Computed values

SevenNet-0 (machine-learned potential) run on LuAlO₃ (LuAP) (R3m) finished: K0 = 184 GPa
DFT (PBE) run on InGa₂AlP₄ (Pm) finished: average volume per atom = 22.2 Å³ per atom
DFT (PBE) run on hexagonal diplatinum silicide finished: mean density of states in a window of roughly ±0.2 eV centred on EF = 0.200 states/eV per atom
DFT (PBE) run on InVTe₂Se₂ (P-6m2) finished: mean density of states in a window of roughly ±0.2 eV centred on EF = 0.644 states/eV per atom, spin polarization ratio near the Fermi energy = -12.23 %, maximum atom-resolved spin moment = 1.078 μ_B
PBE+U run on Eu₄Al₂Si₃ (P6₃/mmc) finished: maximum atom-resolved spin moment = 6.820 μ_B
WC run on Ti4MoAl3 (Cm), -3% biaxial strain in the (100) plane (remark: doubtful: the average over energy may be far from the value at the Fermi level itself, and can even change the other way) finished: mean density of states in a window of roughly ±0.2 eV centred on EF = 0.868 states/eV per atom
DFT (PBE) run on Na3CaBiSe4 (P-43m) finished: computed direct band gap = 1.959 eV
DFT (PBE) run on HfTaTi₂Si₄ (Pm) (remark: doubtful: it includes the strain energy of another functional's geometry) finished: ΔEf = -0.69 eV atom⁻¹
revPBE run on LaMn2Si2 (I4/mmm), -1.5% biaxial strain in the (001) plane finished: mean density of states in a window of roughly ±0.2 eV centred on EF = 0.594 states/eV per atom, spin polarization ratio near the Fermi energy = 0.88 %, maximum atom-resolved spin moment = 1.843 μ_B [experiment: unstrained LaMn2Si2 (I4/mmm): ordered moment 2.74 μB (for Mn, 4.2 K, neutron powder diffraction)]
RPBE run on CoVS₂Br₂, 2D form, strained +2.25% along both in-plane axes finished: magnetic moment = 0.34 Bohr magnetons per atom
PET-MAD-S 1.6 (machine-learned potential) run on WTiGe₂ (Pmm2) finished: polycrystalline shear modulus in the Voigt-Reuss-Hill approximation = 62.09 GPa, Young's modulus E in the Hill approximation = 163.6 GPa, Poisson's ratio (Voigt–Reuss–Hill average) = 0.317, aggregate compressional wave velocity VP = 4.816 km s⁻¹, polycrystalline shear wave velocity = 2.493 km s⁻¹, θD from elastic constants = 332.1 K
HSE06@PBE run on GaAlN2 (P3m1), +1% biaxial strain in the (10-10) plane finished: computed band gap = 3.73 eV
DFT (PBEsol) run on HfSiO₄ (hafnium silicate) (Cmmm), P = 3 GPa finished: cell parameter a = 6.296 Å, b lattice parameter = 6.466 Å, c = 2.932 Å, ρ = 7.528 g/cc, mean nearest-neighbour distance = 1.837 Å [experiment: HfSiO4 (phase not stated) at ambient pressure: density 6.97 g/cm³]
DFT (r2SCAN) run on GaAlNP (Pmc2₁) finished: hole eff. mass (directional harmonic avg.) = 0.404 m₀
PET-MAD-S 1.6 (machine-learned potential) run on GaNbCGe (R3m) (remark: doubtful: it relaxed to a cell whose proportions differ from the given one's by over 8%) finished: average volume per atom = 17.6 Å³ per atom
DFT (r2SCAN) run on Al₃BP₂As₂ (Pmm2) finished: computed direct band gap = 0.980 eV
DFT (r2SCAN) run on Rb2ThF6 (P-62m), on the lattice of K2ThF6 finished: C33 = 158.9 GPa, C44 = 25.76 GPa, Poisson's ratio (Voigt–Reuss–Hill average) = 0.349, aggregate compressional wave velocity VP = 4.282 km s⁻¹, polycrystalline shear wave velocity = 2.059 km s⁻¹, θD from elastic constants = 274.6 K
DFT (PBE) run on Sn₈SiC (Imm2) finished: ρ = 5.430 g/cc, mean nearest-neighbour distance = 2.644 Å, cell parameter a = 4.354 Å, b lattice parameter = 4.364 Å, c = 31.86 Å, mean distance d_avg of the 4 nearest atoms from the Sn site = 2.754 Å
PET-OMAD-S (machine-learned potential) run on SnPb₂S₃ (I4/mmm) finished: average volume per atom = 25.0 Å³ per atom
MS2 run on GaAl₂P₃ (I-4m2) finished: computed direct band gap = 2.283 eV
DFT (r2SCAN) run on hexagonal gadolinium chloride finished: maximum atom-resolved spin moment = 6.766 μ_B
DFT (PBE) run on HfZrN₂ (P-6m2) (remark: doubtful) finished: average vF = 4.740 10⁵ m/s
DFT (PBEsol) run on LaLuO₃ (lanthanum lutetium oxide) (P3m1), P = 16 GPa finished: computed band gap = 4.02 eV [experiment: LaLuO3 (perovskite, Pnma) at ambient pressure: optical gap 5.6 eV]
GW (G0W0 from PBE) run on B1 magnesium sulfide, +1.8% shear, axes [001] and [110] finished: computed band gap = 4.03 eV